Calculated properties

Q: What does MACE-MPA-0 (machine-learned potential) give for trigonal MgZn4CdO6 in P3m1, No. 156?
A: The volume is 13 Å³/atom.

Task: estimate the SevenNet-l3i5 (machine-learned potential) result for Co3Ni3Sn4TeS3 in Cm.
Answer: volume 17 Å³/atom

Task: estimate the MACE-MPA-0 (machine-learned potential) result for cubic ZnTe in F-43m, No. 216.
Answer: volume 30 Å³/atom
When it is measured, the volume is 28.22 Å³/atom (diffraction).

Q: What does MACE-MPA-0 (machine-learned potential) give for hexagonal Zr3C in P6_322, No. 182?
A: The volume is 19 Å³/atom.

Task: estimate the DFT-LDA result for orthorhombic MgY2NiAg in Cmmm, No. 65.
Answer: volume 21 Å³/atom

Task: estimate the MACE-MPA-0 (machine-learned potential) result for rhombohedral LaCuO3.
Answer: volume 12 Å³/atom
Experimentally, it has a volume of 11.54 Å³/atom (diffraction).

Q: What does r2SCAN meta-GGA give for trigonal SnPb2Si3Ge6 in P31m, No. 157?
A: The volume is 26 Å³/atom.

Q: What does PET-MAD-S 1.6 (machine-learned potential) give for monoclinic Al3In2P3Sb2 in Cm, No. 8?
A: The volume is 26 Å³/atom.